Simulation summary

We ran PBEsol on the (111) surface of Pr (Fm-3m) (5.2 Å film) and found that its electron work function is 3.43 eV. As measured, Pr (hexagonal, P63/mmc) has a work function of 2.7 eV (photoelectric).
We ran LDA on the (10-10) surface of NbMn (R-3m, No. 166) (film thickness 5.2 Å) (remark: doubtful) and found that its electron work function is 4.17 eV.
When HfZr3O8 (P-42m, No. 111) is calculated with HSEsol, the calculated width of the largest electronic gap close to EF is 5.744 eV and the calculated HOMO-LUMO gap is 5.744 eV.
When the point defect Si_Ga (site 2 of 2) in MgGa2GeN4 (I-4, No. 82) (1 of 10 replaced) is calculated with PBEsol, the lattice constant a is 4.529 angstrom, the lattice parameter c is 8.993 angstrom, the average distance from the impurity site to the 4 nearest atoms is 1.778 angstrom and the relative variation of the volume per atom is -0.065 %.
When the (11-20) surface of In2GaAl2P5 (R3m) (8.0 Å film) is calculated with r2SCAN0, the calculated E_gap is 2.85 eV.
We ran PBEsol on the point defect Zn_Co in fcc Co (1 of 27 replaced) and found that its density of states within about 0.4 eV of the Fermi energy is 1.113 states/eV per atom, its spin polarization P close to the Fermi level is -58.63 %, its net spin magnetic moment per cell is 40.62 Bohr magnetons and its maximum atom-resolved spin moment is 1.602 Bohr magnetons.
We ran PBE0@PBE on the (10-11) surface of BaCd2P2 (P-3m1, No. 164) (film thickness 10.3 Å) and found that its calculated minimum direct band gap is 2.219 eV. Experimentally, bulk BaCd2P2 (P-3m1) has a band gap of 1.46 eV (powder, photoluminescence).
We ran PBE+D3(BJ) on a 2D form of WS2 (Pmn21, No. 31) (2 monolayers) and found that its average nearest-neighbor distance is 2.417 angstrom, its vertical height h between the lowest and highest atoms is 9.356 angstrom and its average spacing between neighboring layers is 5.886 angstrom.